With GFN1-xTB (tight binding), we obtain for β-Si3N4 (under uniaxial strain of +1.2% in the [11-20] direction) a mean atomic volume of 11 Å^3/atom. In the lab, unstrained Si3N4 (P63/m) shows a volume of 10.42 Å³/atom (diffraction).

With GGA-PBE, we obtain for RuNiAl2 [P4mm] a mean atomic volume of 13 Å^3/atom.

Calculations on InPS4 [I-4] with SevenNet-0 (machine-learned potential) yield a mean atomic volume of 26 Å^3/atom. Experiment gives it a volume of 23.87 Å³/atom (diffraction).

Calculations on NiCo2RuSi8 [Cm, monoclinic] with optB88-vdW yield a mean atomic volume of 14 Å^3/atom.

With GGA-PBE, we obtain for Al4CuPt [Cmmm, orthorhombic] a mean atomic volume of 17 Å^3/atom.

Calculations on CoIr [P63/mmc, hexagonal] with GGA-PBE (remark: not the ground state) yield a mean atomic volume of 13 Å^3/atom.

Calculations on W4S5Te3 [Pm, monoclinic] (at 3 GPa) with PBE+D3(BJ) yield a mean atomic volume of 19 Å^3/atom.

Calculations on wurtzite InP with WC yield a mean atomic volume of 26 Å^3/atom. Measurements on InP (F-43m) find a volume of 25.41 Å³/atom (diffraction).

Calculations on CaBi3 [Pm-3m] with WC yield a mean atomic volume of 30 Å^3/atom.

With PBE+D3(BJ), we obtain for NbWS3Te [P3m1] a mean atomic volume of 19 Å^3/atom.

Calculations on Ge2ZrHfO6 [Pmm2, orthorhombic] with optB88-vdW yield a mean atomic volume of 14 Å^3/atom.

Calculations on hexagonal In2ZnS4 [P63mc, hexagonal] (under uniaxial strain of -3% in the [1-100] direction) with r2SCAN+rVV10 yield a mean atomic volume of 22 Å^3/atom. Experimentally, unstrained In2ZnS4 (P63mc) has a volume of 22.63 Å³/atom (diffraction).

With GGA-PBE, we obtain for rock-salt ZrN [Fm-3m] a mean atomic volume of 12 Å^3/atom. In experiments on it, the volume is 11.99 Å³/atom (diffraction).

With GGA-PBEsol, we obtain for VTiSi4 [F222, orthorhombic] a mean atomic volume of 13 Å^3/atom.

With GGA-PBE, we obtain for SnZrPb2O6 [P4mm, tetragonal] a mean atomic volume of 15 Å^3/atom.

With PET-OMat-S (machine-learned potential), we obtain for V3TiO8 [P2/m, monoclinic] a mean atomic volume of 10 Å^3/atom.

Calculations on Ti5Zr3Si8 [Pmm2, orthorhombic] (at 4 GPa) with PET-OMAD-S (machine-learned potential) (remark: doubtful: it relaxed to a cell whose proportions differ from the given one's by over 8%) yield a mean atomic volume of 15 Å^3/atom.

Calculations on Al3Nb4C6 [P63/mmc, hexagonal] with MACE-MPA-0 (machine-learned potential) yield a mean atomic volume of 11 Å^3/atom.

With r2SCAN meta-GGA, we obtain for Mg2SiO4 [P-3m1, trigonal] (initial symmetry C2/m) a mean atomic volume of 11 Å^3/atom. In experiments on Mg2SiO4 (Pnma), the volume is 10.37 Å³/atom (diffraction).

With GGA-PBEsol, we obtain for NbTaSi2 [R-3m, rhombohedral] a mean atomic volume of 17 Å^3/atom.

With PW91, we obtain for Cu2PbO2 [C2/c] a mean atomic volume of 15 Å^3/atom. Experiment gives it a volume of 15.08 Å³/atom (diffraction).

With PET-MAD-S 1.6 (machine-learned potential), we obtain for TiHfGeSi3 [C2, monoclinic] a mean atomic volume of 15 Å^3/atom.

Calculations on BaSrZr2O6 [Cmcm] (-1.6% biaxial strain in the (001) plane) with r2SCAN meta-GGA yield a mean atomic volume of 14 Å^3/atom.

With GGA-PBE, we obtain for Cr4TiZr [P-3m1, trigonal] a mean atomic volume of 14 Å^3/atom.

With GGA-PBEsol, we obtain for beta-BiAgSe2 a mean atomic volume of 24 Å^3/atom. In the lab, it shows a volume of 24.77 Å³/atom (diffraction).

Calculations on BiSbSe3 [R3m, rhombohedral] with PBE+D3(BJ) yield a mean atomic volume of 27 Å^3/atom.

With r2SCAN meta-GGA, we obtain for AlB2-type ZrB2 [P6/mmm, hexagonal] a mean atomic volume of 10 Å^3/atom. Experiment gives it a volume of 10.18 Å³/atom (diffraction).

With r2SCAN meta-GGA, we obtain for NbVO4 [Cmmm, orthorhombic] a mean atomic volume of 11 Å^3/atom.

With PET-OMAD-S (machine-learned potential), we obtain for rock-salt NaI a mean atomic volume of 33 Å^3/atom. Experimentally, NaI (Fm-3m) has a volume of 33.90 Å³/atom (diffraction).

With GGA-PBE, we obtain for L12 In3Y a mean atomic volume of 25 Å^3/atom. In experiments on In3Y (Pm-3m), the volume is 24.33 Å³/atom (diffraction).

With PET-OMat-S+D3(BJ) (machine-learned potential), we obtain for B20 CoSi [P213] (-4.5% biaxial strain in the (001) plane) a mean atomic volume of 10 Å^3/atom.

With GGA-PBEsol, we obtain for ZnCoO2 [Cm, monoclinic] (biaxially strained by -0.75% in the (001) plane) a mean atomic volume of 11 Å^3/atom.